* rhombohedral BiFeO3 [R3c], +3% uniaxial strain along [0001]: HSE03 (remark: not the ground state) largest atomic spin magnetic moment 4.214 Bohr magnetons [lab value: unstrained BiFeO3 (R3c): ordered moment 3.75 μB (for Fe)]
* orthorhombic YCoO₃: DFT (r2SCAN) calculated smallest valence-to-conduction band gap at the same k-point 1.009 eV
* As2 O7 Zn2 [C2/m]: CHGNet 0.3.0 (machine-learned potential) cell volume per atom 12.4 Å³ per atom [lab value: As2 O7 Zn2 (C2/c): volume 12.13 Å³/atom (240 K, diffraction)]
* calcium niobium tin oxide (Ca₂NbSnO₆) [I4/m], at 5 GPa: DFT (r2SCAN) calculated VBM–CBM gap 0.00 eV
* Hg5 Se1 Te4 [R3m]: Stillinger-Weber (force field) cell volume per atom 32.5 Å³ per atom
* C1 Cr1 N1 Nb1 [P3m1], +2% biaxial strain in the (11-20) plane: DFT (r2SCAN) cell volume per atom 9.9 Å³ per atom
* intermetallic Pt₃Hg [Pm3̄m], +0.8% biaxial strain in the (111) plane: PET-OMAD-S (machine-learned potential) cell volume per atom 16.1 Å³ per atom
* Ge1 Pd4 Si3 [Pm], +2% uniaxial strain along [100]: MACE-MPA-0 (machine-learned potential) cell volume per atom 15.2 Å³ per atom
* indium gallium aluminum phosphide (InGaAlP₃) [Imm2], +2% biaxial strain in the (001) plane: DFT (PBE) longest Al bond length in the first coordination shell 2.418 Å, strain perpendicular to the (001) plane -1.952 %
* NaAlNb2O6 [P4/mmm], at 10 GPa: DFT (PBE) cell volume per atom 12.1 Å³ per atom
* YFe2 [P63/mmc], +2.25% biaxial strain in the (0001) plane: DFT (PBEsol) magnetic moment per atom 1.02 Bohr magnetons per atom [lab value: unstrained YFe2 (cubic, Fd-3m): saturation moment per atom 0.967 μB (magnetization)]
* Nb2Mo2CAs3 [P3m1]: DFT (PBEsol) density of states within about 0.2 eV of the Fermi energy 0.420 states/eV per atom
* intermetallic Ni₃Pd [Fm3̄m], at 8 GPa: DFT (PBE) a 5.725 Å, mass density 9.999 g cm⁻³, mean nearest-neighbour distance 2.479 Å, minimum first-shell distance around Pd 2.479 Å, longest Pd bond length in the first coordination shell 2.479 Å, relative volume variation -4.004 %
* intermetallic Zr₃Ga₂ [P4/mbm], +1.5% shear strain between [100] and [001]: DFT (PBEsol) density of states within about 0.2 eV of the Fermi energy 1.077 states/eV per atom, strain energy 1.210 meV per atom, τ 1.339 GPa
* cobalt ruthenium silicide (CoRuSi₂) [P4mm], at 12 GPa: DFT (PBE) relative volume variation -5.143 %
* intermetallic Ag₃Cu₄Al₅ [Cmm2], at 20 GPa: WC density of states within about 0.4 eV of the Fermi energy 0.266 states/eV per atom
* Al3 As1 P2 [Imm2]: HSE06@PBE calculated VBM–CBM gap 2.13 eV
* intermetallic WRuIrCo [Pmmm], -1.5% uniaxial strain along [100]: DFT (PBEsol) longest Ir bond length in the first coordination shell 2.684 Å, mean transverse strain ε_trans 0.521 %
* Pt2Al3 [P-3m1]: EAM (force field) cell volume per atom 16.4 Å³ per atom
* Br1 Ge1 I2 Rb1 [Cm], +1.2% uniaxial strain along [001]: PBE0 calculated smallest valence-to-conduction band gap at the same k-point 2.123 eV
* As1 S1 Sb1 Te2, two-dimensional (2D) nanosheet, +1.6% biaxial strain in its plane: DFT (PBE) (remark: doubtful) CBM depth below vacuum 5.16 eV
* vanadium manganese boride (VMnB₄) [Pmmm], +2.4% biaxial strain in the (100) plane: DFT (PBE) density of states within about 0.2 eV of the Fermi energy 0.469 states/eV per atom, spin polarisation near the Fermi level 12.45 %, largest atomic spin magnetic moment 1.827 Bohr magnetons, strain energy 15.61 meV per atom, avg. in-plane stress (+ = tension) 13.09 GPa
* Al1 Ga1 In1 Lu1 O6 [Cm], -1.2% uniaxial strain along [010]: PET-OMAD-S (machine-learned potential) strain energy 0.587 meV per atom, applied uniaxial stress (σ > 0 for tension) -0.890 GPa
* orthorhombic tridymite (SiO2) [C2221], +2% biaxial strain in the (001) plane, other dimensions held: DFT (PBEsol) strain energy 1.631 meV per atom, avg. in-plane stress (+ = tension) 1.154 GPa